Within HSE06, NaIrF6 in R-3 (+3% uniaxial strain along [1-100], other dimensions held) is found to have a maximum spin magnetic moment on a single atom of 1.400 Bohr magnetons.

Within PBEsol, EuY2O4I in P4/mmm (with the lattice vectors of EuSb2O4I) is found to have a maximum spin magnetic moment on a single atom of 6.046 Bohr magnetons.

Within HISS, Ba2LaRuO6 in R-3 (-1.5% biaxial strain in the (0001) plane) (remark: not the ground state) is found to have a maximum spin magnetic moment on a single atom of 1.966 Bohr magnetons, a strain energy Es of 4.163 meV atom⁻¹ and an average in-plane normal stress (+ tensile, − compressive) of -2.764 GPa. Experiment gives unstrained Ba2LaRuO6 (P-1) an ordered moment of 1.96 μB (powder, for Ru, neutron diffraction).

Within WC, MnTe in F-43m (with the lattice vectors of MgTe) is found to have a maximum spin magnetic moment on a single atom of 4.412 Bohr magnetons. When unstrained MnTe (NiAs type, P63/mmc) is measured, the ordered moment is 5 μB (for Mn).

InFeB2O6 in R-3 (-2% uniaxial strain parallel to [11-20]) was studied in r2SCAN+SOC (remark: not the ground state), where its maximum spin magnetic moment on a single atom equals 4.189 Bohr magnetons and its largest orbital moment magnitude on any atom equals 0.013 Bohr magnetons.

Mg2Sc2MoWO8 in C2/m (uniaxial ε_[010] = +1.5%, ε⊥ = 0) was studied in r2SCAN (remark: not the ground state), where its maximum spin magnetic moment on a single atom equals 1.591 Bohr magnetons, its strain energy Es equals 2.413 meV atom⁻¹ and its uniaxial stress (+ tensile, − compressive) equals 4.389 GPa.

Ba2CrVSO5 in I4mm was studied in WC (remark: not the ground state), where its maximum spin magnetic moment on a single atom equals 2.592 Bohr magnetons.

Within HSE06, Li2TiCrS4 in P2/m is found to have a maximum spin magnetic moment on a single atom of 3.003 Bohr magnetons.

CoAs2O6 in P-31m was studied in PBEsol (remark: not the ground state), where its maximum spin magnetic moment on a single atom equals 2.591 Bohr magnetons. In experiments on CoAs2O6 (P-31m), the ordered moment is 2.66 μB (for Co, low-temperature neutron powder diffraction).

GeCrTe3 in R-3 was studied in optB88-vdW, where its maximum spin magnetic moment on a single atom equals 3.101 Bohr magnetons. When it is measured, the ordered moment is 3 μB (layered van der Waals crystal, ferromagnetic, single crystal, for Cr, 10 K, magnetization).

Ca2MnN2 in C2/m was studied in optB88-vdW, where its maximum spin magnetic moment on a single atom equals 1.880 Bohr magnetons.

Within HSE06, SrVF6 in R-3m (-1% isotropic strain within the (11-20) plane) is found to have a maximum spin magnetic moment on a single atom of 0.833 Bohr magnetons, a strain energy Es of -0.341 meV atom⁻¹ and an average in-plane normal stress (+ tensile, − compressive) of -0.557 GPa.

Within LDA+U, EuAgTeF in P4/nmm (with the lattice vectors of EuAgSeF) is found to have a maximum spin magnetic moment on a single atom of 6.745 Bohr magnetons.

NdHI2 in P6_3/mmc (applied [11-20]–[0001] shear of +0.75%) was studied in MS-PBEl (remark: doubtful: the cells may be in different spin or electronic states, so their differences needn't come from the stated change), where its maximum spin magnetic moment on a single atom equals 2.675 Bohr magnetons.

Within PBEsol+U, CsLiMnTe2 in I-4m2 ((001) biaxial strain, ε∥ = +1.6%, ε⊥ = 0) (remark: not the ground state) is found to have a maximum spin magnetic moment on a single atom of 4.542 Bohr magnetons.

CoHgC4N4Se3S in P1 (with the lattice vectors of CdHgC4N4Se3S) was studied in HSE06, where its maximum spin magnetic moment on a single atom equals 2.669 Bohr magnetons.